First-principles data

Compound; Symmetry; Case; Theory; Remark; Result; measured
Ir4InSe8; I-4m2, tetragonal; substitutional Pt on the Ir site (Pt(Ir)), 1 in 8; r²SCAN; -; density of states within about 0.4 eV of the Fermi level 0.430 states/eV per atom; -
V2MoFe; Fm-3m, cubic; -; GGA-PBEsol; -; lowest optical phonon at the zone centre (negative if imaginary) 228.8 cm⁻¹; -
In4GeS3; I4/mmm, tetragonal; neutral In-site vacancy (V(In)) (next to 1 Ge and 5 S), 32-atom cell, from the pure elements; r²SCAN; -; formation energy 0.27 eV; -
AlPSiS; -; neutral S-on-P antisite (S(P)) in a sheet, 48-atom cell; r²SCAN; doubtful: the cell's symmetry or starting geometry may have kept it from a lower structure; "net spin moment of the cell 0.500 μB; largest spin moment on one atom 0.034 μB"; -
ZrNi2Si2; P4/nmm, tetragonal; substitutional Hf on the Zr site (Hf(Zr)), 1 in 8; mBEEF; doubtful: it includes the strain energy of another functional's geometry; substitution energy 0.45 eV; -
FrAgF5; C2/m, monoclinic; -; PET-MAD-S 1.6 (machine-learned potential); without LO-TO splitting; highest zone-center phonon frequency 610 cm-1; -
Ba2CrO3F; P4/nmm, tetragonal; neutral Ba-site vacancy (V(Ba)) (next to 5 F and 4 O), 28-atom cell; r²SCAN; -; "net spin moment of the cell 10 μB; largest spin moment on one atom 2.347 μB"; -
V5MnSi2; P-4m2, tetragonal; substitutional As on the Si site (As(Si)), 1 in 8; HSE; doubtful: the average over energy may be far from the value at the Fermi level itself, and can even change the other way; density of states within about 0.4 eV of the Fermi level 0.345 states/eV per atom; -
Rh3Si(101) surface; I4/mcm, tetragonal; 4.3 Å film; HSE; -; calculated band gap 0.00 eV; -
SrRuZnP(100) surface; P4/nmm, tetragonal; 11.8 Å film; HSEsol+SOC; -; work function 3.57 eV; -
tetragonal YNbO4; I41/a; (001) surface, 5.4 Å film; HSE; -; calculated band gap 5.94 eV; bulk YNbO4 (monoclinic fergusonite, C2/c): band gap 4.55 eV (powder, UV-vis diffuse reflectance)
HfSn2S6; C2/m; -; LDA; -; hole mass (harmonic mean over directions) 0.595 m_e; -
Sc3Ga5N8; I-4m2, tetragonal; -; GGA-PBEsol; -; mean electron effective mass 0.26 m_e; -
RuAsS; P2_1, monoclinic; -; PET-OMAD-S (machine-learned potential); -; volume 16.0 Å³/atom; -
HfZrTa2Se8; C2/m, monoclinic; 2D sheet, 1 layer; optB88-vdW; -; work function 5.06 eV; -
Pd8Al; I4/mmm, tetragonal; -; r²SCAN+D3(BJ)-ATM+SOC; doubtful: it includes the strain energy of another functional's geometry; formation energy -0.31 eV/atom; -
Ca2MnI6; R-3, rhombohedral; 2D sheet, 2 layers; rVV10; -; largest spin moment on one atom 4.537 μB; -
Hf2VS4Te2; C2/m, monoclinic; -; r²SCAN+D3(BJ); -; net magnetic moment 0.18 μB/atom; -
Ir3Rh2; I4/mmm; neutral Ir vacancy (next to 4 Ir and 8 Rh), 25-atom cell, Rh-rich; SevenNet-0 (machine-learned potential); -; formation energy 1.55 eV; -
Ti3Fe5RuSi2Ge; Cm, monoclinic; -; GGA-PBEsol; -; "shear modulus (Hill average) 145.0 GPa; Young's modulus (Hill average) 363.6 GPa; highest zone-centre vibration of the computed cell 397.4 cm⁻¹; energy of mixing from Ti3Fe5RuSi3 and Ti3Fe5RuGe3 in the Imm2 structure -0.178 meV/atom; Poisson's ratio (Hill average) 0.254; longitudinal speed of sound in a polycrystal 7.537 km/s"; -
Ag2CdSiSSe3(010) surface; Cm, monoclinic; 8.2 Å film; HISS; -; calculated band gap 2.51 eV; -
CeCo3B2; P6/mmm, hexagonal; neutral Co-site vacancy (V(Co)), 36-atom cell; HSE; -; density of states within about 0.4 eV of the Fermi level 0.427 states/eV per atom; -
Ba2PdGe; R3m, rhombohedral; -; r²SCAN; -; "lattice constant a 4.533 Å; lattice constant c 26.80 Å; density 4.739 g/cm³; mean distance to the nearest neighbour 2.978 Å; shortest distance between two atoms 2.617 Å"; -
Nb2PtPd9; P4/mmm, tetragonal; substitutional Au on the Pd site (Au(Pd)) (site 3 of 4), 1 in 18; GGA-PBEsol; -; density of states within about 0.4 eV of the Fermi level 0.598 states/eV per atom; -